- β-gallium monosulfide in #194, selenium dopant on a sulfur site, 1-in-16 replacement: SevenNet-0+D3(BJ) (machine-learned potential) substitution energy 0.33 eV
- tin(IV) oxide (SnO$_2$) in #154: SevenNet-l3i5+D3(BJ) (machine-learned potential) formation energy -1.37 eV/atom [experiment: SnO2 (rutile, P42/mnm): formation enthalpy -138.8 kcal/mol]
- ordered Sn$_{0.5}$Ge$_{0.5}$S$_2$ in #88: r2SCAN+D3(BJ) electron effective mass 0.24 m_e
- ordered InAl$_{0.5}$Ga$_{0.5}$O$_3$ in #146: MACE-MPA-0 (machine-learned potential) bulk modulus 180 GPa
- tantalum monoarsenide (TaAs) in #109, tin dopant on an arsenic site, 1-in-18 replacement: optB88-vdW (remark: doubtful: it includes the strain energy of another functional's geometry) substitution energy 2.54 eV
- ordered Mg$_{0.5}$Zn$_{0.5}$SiO$_3$ in #146, neutral zinc antisite on the magnesium site, 40-atom cell, μ$_i$ = μ$_i$(pure element): optB88-vdW (remark: doubtful: it includes the strain energy of another functional's geometry) formation energy 3.28 eV
- Zn4Te2SeS in P-42m, neutral S-on-Se antisite, 32-atom cell: GGA-PBEsol mean outward shift of the defect site's first shell of neighbours -0.096 Å, largest shift of a host atom 0.096 Å
- (100) AgPd$_3$ surface in #139, t$_{film}$ = 5.8 Å: GGA-PBE (remark: doubtful: it includes the strain energy of another functional's geometry) surface energy 1.42 J/m2
- niobium monophosphide (NbP) in #109, (110) surface plane, t$_{film}$ = 7.1 Å: GGA-PBE work function 3.95 eV
- In$_2$GaP$_2$Bi in #156, silicon dopant on a bismuth site, 1-in-4 replacement: vdW-DF-cx density of states within about 0.4 eV of the Fermi level 0.111 states/eV per atom
- GaAl4N5 in Imm2, C substituting for N (next to 2 Al and 2 Ga), 20% C: GGA-PBE (remark: doubtful) net spin moment of the cell 0.112 μB, largest spin moment on one atom 0.024 μB
- AgAu$_2$Zr$_5$Hf in #42: r²SCAN density of states within about 0.2 eV of the Fermi level 0.475 states/eV per atom
- Ge$_7$C in #156, neutral germanium-site vacancy (site 7 of 7), 32-atom supercell, C-rich conditions: LDA (remark: doubtful: it includes the strain energy of another functional's geometry) formation energy 2.14 eV
- SnGeS2 in Pmc21: LDA formation energy -0.53 eV/atom
- (001) MoPt2-type Pt$_2$V surface, t$_{film}$ = 16.8 Å: GGA-PBE mean distance to the nearest neighbour 2.702 Å, distance between the film's outermost nuclei 15.28 Å, shortest distance between two atoms 2.697 Å
- CuLa$_4$LiO$_8$ in #65, neutral interstitial fluorine, 28-atom cell, μ$_i$ = μ$_i$(pure element): SevenNet-0 (machine-learned potential) formation energy -1.66 eV
- TaAl in P-6m2: GGA-PBE lattice constant a 2.937 Å, lattice constant c 4.630 Å, density 9.983 g/cm³, mean distance to the nearest neighbour 2.870 Å, shortest distance between two atoms 2.870 Å
- TiZrHfN$_3$ in #156, phosphorus dopant on a nitrogen site (next to 3 Hf and 3 Zr), 16.7% P doping: SCAN density of states within about 0.4 eV of the Fermi level 0.344 states/eV per atom
- (100) PbSnGe$_2$ surface in #31, t$_{film}$ = 8.8 Å: rev-vdW-DF2 (remark: doubtful) density of states within about 0.2 eV of the Fermi level 0.170 states/eV per atom
- (110) zinc blende gallium mononitride surface, t$_{film}$ = 11.3 Å: PBE0@PBE ionization potential 6.97 eV [experiment: GaN (P63mc): ionisation energy 7.5 eV (p-type; sum of electron affinity and band gap)]
- MoNbB$_4$ in #47: GGA-PBEsol lattice constant a 3.055 Å, lattice constant b 3.294 Å, lattice constant c 5.287 Å
- rock-salt HfC in Fm-3m, (001) surface, 13.9 Å film: r²SCAN (remark: doubtful: it includes the strain energy of another functional's geometry) surface energy 1.84 J/m2 [experiment: HfC (phase not stated): mean surface energy 2.13 J/m² (1723 K, multiphase equilibrium)]
- r-boron nitride in #160, sheet, number of layers: 1: LDA calculated band gap 4.61 eV [experiment: BN (R3m): optical gap 6.15 eV (film, 1 layer, 4 K, deep-UV reflectance contrast)]
- PbCdSeTe in R3m: GGA-PBE lattice constant a 4.377 Å, lattice constant c 21.15 Å
- CsFe2As2 in I4/mmm, Si substituting for As, 1 in 10: GGA-PBEsol substitution energy 0.92 eV
- Fe$_4$MgLiO$_8$ in #216: PBEsol+U (remark: not the ground state) density of states within about 0.4 eV of the Fermi level 0.276 states/eV per atom, spin polarisation near the Fermi level 99.99 %, largest spin moment on one atom 4.213 μB
- Sr2ZnWO6 in P21/c: HSE calculated band gap 4.33 eV
- BiSnSbTe$_4$ in #160, sheet, N = 2 layers: LAK (remark: doubtful) electron affinity 4.11 eV
- (10-10) InTl surface in #166, t$_{film}$ = 4.0 Å: GGA-PBE surface energy 0.32 J/m2
- HfTi3S7O in Amm2: WC volume 18.8 Å³/atom
- NbTiO$_4$ in #119: LDA calculated band gap 0.00 eV
- WTi$_2$Si$_6$ in #21, neutral titanium antisite on the tungsten site, 36-atom cell, μ$_i$ = μ$_i$(pure element): r2SCAN+rVV10 (remark: doubtful: it includes the strain energy of another functional's geometry) formation energy -0.60 eV